Computed values

compound  space group  case  functional  remark  result  measured
GaAlNAs  P3m1, No. 156  -  PET-OMAD-S (machine-learned potential)  -  average volume per atom 17 A^3/atom  -
VN  P-6m2, No. 187  using the NbN cell parameters  DFT (PBE)  -  average Fermi velocity 1.933 10⁵ m/s  -
W2NbCrN4  P3m1, No. 156  ε_biax = -2% in the (0001) plane  PET-OMat-S (machine-learned potential)  -  strain energy 17.07 meV atom⁻¹; avg. in-plane stress (+ = tension) -13.88 GPa  -
CuPt-ordered InGaAs2  R3m  +2.4% biaxial strain in the (0001) plane, other dimensions held  DFT (PBEsol)  -  strain energy 12.29 meV atom⁻¹; avg. in-plane stress (+ = tension) 3.179 GPa  -
CoIrGeSi  Pmn21  -  MACE-MPA-0 (machine-learned potential)  doubtful: it relaxed to a cell whose proportions differ from the given one's by over 8%  Hill-averaged shear modulus G_H 78.49 GPa; VRH Young's modulus 204.5 GPa  -
B1 RbCl  -  ε_biax = -1.5% in the (001) plane  DFT (PBE)  -  average volume per atom 37 A^3/atom  unstrained RbCl (Fm-3m): volume = 35.63 Å³/atom (diffraction)
Al3As2Sb  P3m1  -  HSE06@PBE  -  calculated E_gap 1.3 eV  -
ZnCd3S3Se  P1  P1 order with 42% unlike pairs  DFT-LDA  doubtful: it includes the strain energy of another functional's geometry  ΔE_f -0.7 eV atom⁻¹  -
InGa2PAs2  Imm2, No. 44  -  HSE06@PBE  -  calculated smallest direct gap 0.910 eV  -
Mo2SSe3  P-3m1  -  GFN1-xTB (tight binding)  doubtful: it relaxed to a cell whose proportions differ from the given one's by over 8%  calculated smallest direct gap 1.139 eV  -
HfTaNbC3  P3m1, No. 156  -  DFT (PBE)  -  electronic density of states near the Fermi level (within about 0.4 eV) 0.287 states/eV per atom  -
Al3B5As8  Cm, No. 8  ε_biax = -1% in the (010) plane  r2SCAN meta-GGA  -  electronic density of states near the Fermi level (within about 0.4 eV) 0.053 states/eV per atom; strain energy 2.578 meV atom⁻¹; avg. in-plane stress (+ = tension) -2.408 GPa  -
MgZnSnSe4  I-4  -  DFT (PBEsol)  -  calculated E_gap 1.2 eV  -
AgCu2Ga  P4/mmm, No. 123  ε_biax = +2% in the (001) plane  DFT (PBEsol)  -  average volume per atom 14 A^3/atom  -
Nd2NiO4  I4/mmm, No. 139  (110) in-plane biaxial strain of +2%, no out-of-plane cell relaxation  DFT (PBEsol)  -  net spin moment 0.8 μB/atom  -
Ti4CN  I-4m2, No. 119  (001) in-plane biaxial strain of +1%, no out-of-plane cell relaxation  DFT (PBEsol)  -  electronic density of states near the Fermi level (within about 0.2 eV) 0.543 states/eV per atom; strain energy 3.852 meV atom⁻¹; avg. in-plane stress (+ = tension) 4.842 GPa  -